r2SCAN meta-GGA gives HfTi<sub>2</sub> (100) [C2/m, no. 12] (9.7-Å-thick slab) a theoretical band gap of 0.00 eV.

r2SCAN meta-GGA predicts that RbKBr<sub>2</sub> [P4/mmm, no. 123] has a theoretical band gap of 4.79 eV.

HSE06 hybrid DFT gives Al<sub>2</sub>CO [P-6m2, no. 187] a theoretical band gap of 2.97 eV.

Experimentally, SiO2 (phase not stated) has a band gap of 9.0 eV (300 K). TASK predicts that SiO2 [P6222] has a theoretical band gap of 8.70 eV.

DFT-LDA predicts that Ti<sub>4</sub>CN<sub>3</sub> (11-20) [R-3m, no. 166] (4.5-Å-thick slab) has a theoretical band gap of 0.00 eV.

When bulk AlP (F-43m) is measured, the band gap is 2.42 eV (298 K). PW91 gives zincblende AlP (110) (9.7-Å-thick slab) a theoretical band gap of 1.03 eV.

HSEsol predicts that SnGeO<sub>4</sub> [Pmmm, no. 47] has a theoretical band gap of 2.45 eV.

HSE03 gives AlTaO<sub>4</sub> [C2/m, no. 12] a theoretical band gap of 5.50 eV.

DFT (PBEsol) gives LiTiO<sub>2</sub> [P4/mmm, no. 123] a theoretical band gap of 0.00 eV.

PBE0@PBE gives MgCd<sub>2</sub>Te<sub>2</sub>S [Imm2, no. 44] a theoretical band gap of 2.40 eV.

DFT (PBEsol) gives half-Heusler ScAuSn [F-43m] (remark: doubtful: the gap is so narrow that the bands may be crossed or inverted) a theoretical band gap of 0.14 eV.

As measured, bulk PbF2 (Fm-3m) has a band gap of 5.84 eV (298 K, reflectance). HSE06@PBE predicts that the (001) surface of α-PbF2 [Pnma] (3.8 Å film) has a theoretical band gap of 5.75 eV.

PBE+D3+SOC gives BiBr [C2/m, no. 12] (remark: doubtful: the gap is so narrow that the bands may be crossed or inverted) a theoretical band gap of 0.09 eV.

DFT (PBE) predicts that BaGeF<sub>6</sub> (11-20) [R-3m, no. 166] (11.2-Å-thick slab) has a theoretical band gap of 5.52 eV.

DFT (PBE) gives PtPdSe<sub>4</sub> (010) [P2<sub>1</sub>/c, no. 14] (5.9-Å-thick slab) a theoretical band gap of 0.95 eV.

Experiment gives bulk GaAs0.5Sb0.5 (alloy, F-43m) a band gap of 0.81 eV. HSE06+D4 gives Ga<sub>2</sub>AsSb (11-20) [P3m1, no. 156] (10.6-Å-thick slab) a theoretical band gap of 1.40 eV.